Computed values

DFT-r2SCAN gives orthorhombic La₃FeSnO₈ in #63 a maximum local spin moment of 3.970 Bohr magnetons.
vdW-DF-cx predicts that tetragonal calcium manganate in #140 has a maximum local spin moment of 2.496 Bohr magnetons. Experimentally, CaMnO3 (Pnma) has an ordered moment of 2.6 μB (for Mn).
DFT-r2SCAN predicts that monoclinic Ag₅Cr₂Ni₅O₁₂ in #5 has a maximum local spin moment of 2.870 Bohr magnetons.
AM05 predicts that cubic K₂MgNiF₆ in #225 (at 5 gigapascals) has a maximum local spin moment of 1.681 Bohr magnetons.
DFT-PBEsol predicts that Mn2Fe2CoNi3 in P4mm (at 10 GPa) has a maximum local spin moment of 2.206 Bohr magnetons.
DFT-HSE06 predicts that cubic perovskite strontium cobaltite in #221 (-2.4% biaxial strain in (001), no Poisson relaxation) has a maximum local spin moment of 1.983 Bohr magnetons. Experimentally, unstrained SrCoO3 (cubic perovskite, Pm-3m) has an ordered moment of 2.1 μB (polycrystal, for Co, electrochemical synthesis).
LDA+U gives CoZnO3 in R-3 a maximum local spin moment of 0.591 Bohr magnetons.
DFT-PBE predicts that Nb5FeSn2 in I4/mcm has a maximum local spin moment of 1.400 Bohr magnetons.
DFT-PBE predicts that cubic Pd₂Ni₅Au₃B₂ in #216 has a maximum local spin moment of 0.550 Bohr magnetons.
DFT-PBEsol gives orthorhombic HfVTi₂O₈ in #65 (lattice parameters set to HfNbTi₂O₈ values) a maximum local spin moment of 0.884 Bohr magnetons.
DFT-PBE predicts that hexagonal Zr₂V₃Pb₃Si in #189 has a maximum local spin moment of 1.600 Bohr magnetons.
PBE+U gives cubic CaCr₃Mn₄O₁₂ in #204 a maximum local spin moment of 3.830 Bohr magnetons.
DFT-r2SCAN gives Rb4Fe3O6 in C2/m a maximum local spin moment of 3.230 Bohr magnetons.
HSEsol predicts that orthorhombic TiCr₂NbO₈ in #65 has a maximum local spin moment of 2.164 Bohr magnetons.
PBE+U gives triclinic Mn₂FeVO₆ in #2 a maximum local spin moment of 4.580 Bohr magnetons.
DFT-PBE gives R-phase BFO (+1% isotropic strain within the (0001) plane) a maximum local spin moment of 3.710 Bohr magnetons, a total energy per atom referenced to zero strain of 1.941 meV/atom and a mean biaxial stress (tension positive) of 2.677 GPa. When unstrained BiFeO3 (R3c) is measured, the ordered moment is 3.8 μB (for Fe, approximate).